| Compound | Space group | System | measured | Theory | Remark | Calculated band gap [eV] |
|---|---|---|---|---|---|---|
| BaLa2In2S7 | Pbam, #55 | geometry: r2SCAN | - | LC-ωPBE | - | 6.96 |
| Tl4Ta2S11 | P-1, #2 | structure from r2SCAN with the rVV10 vdW correction | - | LC-ωPBE | - | 6.74 |
| Tl2Hg3Te4 | C2/c, #15 | - | optical gap 0.9 eV (at an unstated temperature) | BLYP | it relaxed far from the starting structure | 1.39 |
| claudetite (arsenic trioxide) | - | structure from r2SCAN with the rVV10 vdW correction | band gap 4.0 eV (monoclinic) | evGW0 | - | 6.23 |
| CsSmCdSe3 | Cmcm, #63 | structure from r2SCAN with the rVV10 vdW correction | band gap 2.45 eV (single crystal, (001) face) | G0W0 from PBE | 4f levels left out | 3.34 |
| SnGeS3 | P21/c, #14 | structure from r2SCAN with the rVV10 vdW correction | band gap 2.23 eV | hybrid DFT (HSE06) | - | 2.17 |
| double perovskite Ba2YbTaO6 | - | - | - | HSEsol | - | 4.96 |
| RbAuI3 | C2/m | on the r2SCAN+rVV10 structure | band gap 1.11 eV (distorted double perovskite, monoclinic, powder absorption spectroscopy) | G0W0 from PBE | - | 0.94 |
| CsCl-type thallium chloride | - | - | band gap 3.22 eV (indirect) | HSE06+D3 | D3 may have made this false | 2.73 |
| NaFeO2 (sodium ferrite) | Pna21, #33 | - | - | MS2 | - | 2.36 |
| Ca5(PO4)3F | P63/m | - | - | revPBE | - | 5.54 |
| Pd3P2S8 (palladium thiophosphate) | P-3m1, #164 | structure from r2SCAN with the rVV10 vdW correction | band gap 2.2 eV | HISS | - | 3.13 |
| wurtzite cadmium sulfide | P63mc, #186 | structure from r2SCAN with the rVV10 vdW correction | band gap 2.42 eV | G0W0 from r²SCAN | - | 2.56 |
| TeCl4 | C2/c | - | - | optB88-vdW | - | 2.88 |
| monoclinic germanium phosphide | - | structure from r2SCAN with the rVV10 vdW correction | band gap 0.9 eV | G0W0 from r²SCAN | - | 1.24 |
| hexagonal perovskite Ba5Nb4O15 | - | geometry: r2SCAN | band gap 3.59 eV (powder, UV-vis diffuse reflectance) | PBE0 | - | 4.90 |
| Ba3ZnSb2O9 | P63/mmc, #194 | - | - | r²SCANh | - | 4.09 |
| trirutile zinc tantalate | - | - | ZnTa2O6 (Pbcn): band gap 4.36 eV | B3LYP | - | 4.70 |
| Ba2InSbSe5 | Cmc21, #36 | - | band gap 1.92 eV (powder) | rev-vdW-DF2 | - | 0.72 |
| red lead (Pb3O4) | - | geometry: r2SCAN | band gap 2.1 eV (n-type) | G0W0 from r²SCAN | - | 2.55 |
| EuF3 | Pnma | - | - | PBE0 | - | 5.79 |
| TbN (terbium nitride) | Fm-3m, #225 | - | - | LAK | 4f levels left out | 0.59 |
| Tl2Hg3Se4 | C2/c, #15 | - | optical gap 1.57 eV (at an unstated temperature) | r²SCAN0 | - | 2.84 |
| chalcopyrite AgGaS2 | I-42d | - | band gap 2.73 eV (chalcopyrite, 300 K) | r²SCANh | - | 2.26 |